Calculated properties

formula	symmetry	system	method	computed smallest direct gap [eV]	lab value
GaS	R3m	-	rev-vdW-DF2	1.408	GaS (P63/mmc): smallest direct gap 2.8 eV (298 K, approximate one-photon absorption edge)
Sr4Bi2O	I4mm	-	HSE12	1.854	-
trigonal Ga₂Mg₂Se₅	#164	fixed Mg₂Al₂Se₅ cell	rev-vdW-DF2	0.377	-
cotunnite HfO2	Pnma	-1% uniaxial strain along [010]	DFT (r2SCAN)	3.858	unstrained HfO2 (phase not stated): smallest direct gap 5.9 eV
ScNbO4	F-43m	-	DD-r2SCANH	8.779	ScNbO4 (monoclinic wolframite-type, P2/c): band gap 4.8 eV (powder, UV-vis diffuse reflectance)
orthorhombic LiSe	#64	-	hybrid DFT (HSE06)	1.871	-
cubic AlNaCs₂H₆	#225	-	DD-RSH-CAM	4.763	-
tetragonal Al₂SiS	#122	+1% uniaxial deformation along [100]	DFT (PBEsol)	1.393	-